First-principles data

We ran r2SCAN on orthorhombic PtAgCuZn(110) surface (space group Pmm2, No. 25) (8.9 Å thick layer) (remark: doubtful: the k-mesh, or the interpolation on it, may be too coarse) and found that its work function is 4.84 eV.

When trigonal sodium thiochromite(11-20) surface (space group P-3m1, No. 164) (3.5 Å thick layer) is calculated with LDA, the work function is 4.71 eV.

We ran optB86b-vdW on a two-dimensional structure of rhombohedral TaSTe (space group R3m, No. 160) (layer count 1) (remark: doubtful) and found that its work function is 5.04 eV.

We ran PBEsol on hexagonal HfZr3(11-20) surface (space group P-6m2, No. 187) (7.9 Å thick layer) and found that its work function is 3.19 eV.

When the (010) surface of MnP-type PdSi (space group Pnma) (3.5 Å film) is calculated with PBE, the work function is 4.53 eV.

When In substituting for Sn in a sheet of SnO (12.5% In) is calculated with PBEsol, the work function is 4.72 eV.

We ran PBEsol on L21 TiFe2Sn(110) surface (4.2 Å thick layer) (remark: doubtful) and found that its work function is 4.12 eV.

In experiments on C (graphene, P63/mmc), the work function is 4.6 eV (monolayer). We ran r2SCAN on a two-dimensional structure of rhombohedral carbon (space group R-3m, No. 166) (5 layers thick) and found that its work function is 4.35 eV.

We ran PBE on orthorhombic TiPdSi2(100) surface (space group Pmn21, No. 31) (3.9 Å thick layer) and found that its work function is 4.46 eV.

When CrB-type strontium monosilicide(001) surface (space group Cmcm, No. 63) (10.1 Å thick layer) is calculated with PBE, the work function is 2.90 eV.

When hexagonal SrAlGe(11-20) surface (space group P-6m2, No. 187) (8.7 Å thick layer) is calculated with PBE, the work function is 3.73 eV.

We ran PBE on orthorhombic Fe3Co2Ni(100) surface (space group Cmmm, No. 65) (3.8 Å thick layer) and found that its work function is 4.41 eV.

We ran PBE on B2 CoFe(110) surface (space group Pm-3m, No. 221) (12.1 Å thick layer) and found that its work function is 4.84 eV.

When orthorhombic TiW(010) surface (space group Cmmm, No. 65) (4.5 Å thick layer) is calculated with PBE, the work function is 4.14 eV.

When orthorhombic TiAl2(010) surface (space group Cmmm, No. 65) (6.1 Å thick layer) is calculated with r2SCAN, the work function is 4.30 eV.

We ran revPBE on orthorhombic PtIrSi2(100) surface (space group Pmn21, No. 31) (7.1 Å thick layer) and found that its work function is 4.64 eV.

When orthorhombic Co2Pd(001) surface (space group Immm, No. 71) (4.0 Å thick layer) is calculated with PBEsol, the work function is 4.30 eV.

In experiments on Ru (hcp, P63/mmc), the work function is 4.71 eV (298 K). When face-centered cubic elemental ruthenium(111) surface (10.9 Å thick layer) is calculated with r²SCAN+rVV10, the work function is 5.08 eV.

We ran AM05 on a thin film exposing the (110) face of GeNiSi (t ≈ 8 Å, outermost Si atoms replaced with V) and found that its work function is 4.09 eV.

When tetragonal dicobalt boride(101) surface (space group I4/mcm, No. 140) (8.0 Å thick layer) is calculated with PBEsol, the work function is 4.82 eV.

We ran rev-vdW-DF2 on tetragonal Hf3Ge2(100) surface (space group P4/mbm, No. 127) (3.5 Å thick layer) and found that its work function is 4.15 eV.

When a thin film exposing the (001) face of titanium disilicide (t ≈ 8 Å, outermost Ti atoms replaced with Zr) is calculated with PBEsol, the work function is 3.50 eV.

We ran PBE on a neutral vacant boron site (VB) in a sheet of boron monophosphide (32 atoms per supercell) and found that its work function is 5.30 eV.

We ran PBEsol on the (100) surface of AgCuSn (space group I4/mmm) (4.1 Å film) and found that its work function is 4.34 eV.